r²SCAN+rVV10 gives AlBNP (C2/m) an average volume per atom of 12.7 Å³ per atom.
r2SCAN gives tetragonal TiNi2Ga (P4/mmm) (under biaxial strain of -1.6% in the (001) plane) an average volume per atom of 12.6 Å³ per atom. In the lab, unstrained TiNi2Ga (Fm-3m) shows a volume of 12.71 Å³/atom (diffraction).
PET-OMAD-S (machine-learned potential) gives Mg2Sc6O (Fm-3m) an average volume per atom of 20.2 Å³ per atom.
r²SCAN+D3(BJ) predicts that triclinic C4H6N2O4 (P-1) has an average volume per atom of 8.7 Å³ per atom. Experiment gives it a volume of 9.08 Å³/atom (150 K, diffraction).
r2SCAN predicts that AgAlO2 (P63/mmc) (-1.2% biaxial strain in the (11-20) plane) has an average volume per atom of 10.8 Å³ per atom. In the lab, unstrained AgAlO2 (P63/mmc) shows a volume of 11.09 Å³/atom (diffraction).
r2SCAN predicts that hexagonal VNi7 (P-6m2) has an average volume per atom of 10.6 Å³ per atom.
PBEsol gives W2MoSiC4 (P3m1) (-3% biaxial strain in the (0001) plane) an average volume per atom of 11.5 Å³ per atom.
PBEsol gives tetragonal Au3PS4 (I-42m) an average volume per atom of 20.4 Å³ per atom.
PET-OMAD-S (machine-learned potential) predicts that HgCd3Se2Te2 (R3m) (-1% biaxial strain in the (10-10) plane) has an average volume per atom of 31.0 Å³ per atom.
PBEsol predicts that ZnV2O6 (C2) (remark: doubtful: the cell's symmetry or starting geometry may have kept it from a lower structure) has an average volume per atom of 13.1 Å³ per atom. In the lab, it shows a volume of 11.07 Å³/atom (diffraction).
r²SCAN+D3(BJ) gives C2HgN2S2 (C2/m) an average volume per atom of 19.3 Å³ per atom. Experiment gives it a volume of 20.12 Å³/atom (diffraction).
PBEsol predicts that orthorhombic Zn4SSe2Te (Pmm2) (P = 1 GPa) has an average volume per atom of 22.5 Å³ per atom.